Calculated properties

Crystal; Symmetry; Case; Functional; Remark; VBM depth below vacuum [eV]; measured
monoclinic Ag1 Au1 K2 S2; C2/m; (010) slab, 9.5 Å film; HISS; -; 5.3; -
fluorite-type RaF₂; -; (110) slab, 6.7 Å film; DFT-PBEsol; -; 6.1; -
monoclinic As4 Pd1 Pt1; P2₁/c; (001) slab, 6.0 Å film; DFT-r2SCAN; -; 5.1; -
SrLaCuSe3; P21/m; (010) surface, 4.1 Å film; DFT-r2SCAN; -; 4.9; -
rhombohedral Cs1 La1 Te2; R3̄m; (112̄0) slab, 4.7 Å film; DFT-HSE06; -; 5.3; -
CaSnO3; R-3; (10-11) surface, 9.1 Å film; DFT-r2SCAN; -; 5.2; CaSnO3 (Pnma): ionisation energy = 8.207 eV (film, 17 nm, in situ UPS)
trigonal Ba1 Mn1 O6 Pt1; P312; (112̄0) slab, 7.7 Å film; HISS; doubtful: the run may have ended in a false, metastable or unconverged electronic or spin state; 6.3; -
Pt4S3Se5; Cm; sheet, 1 layer; optB88-vdW; doubtful; 5.8; -